First-principles data

formula & symmetry & experiment & functional & volume [Å³ per atom] \\
\hline
cubic Ag$_2$S & Fm$\bar{3}$m & Ag2S (P21/c): volume 18.93 Å³/atom (diffraction) & DFT-r2SCAN & 19.8 \\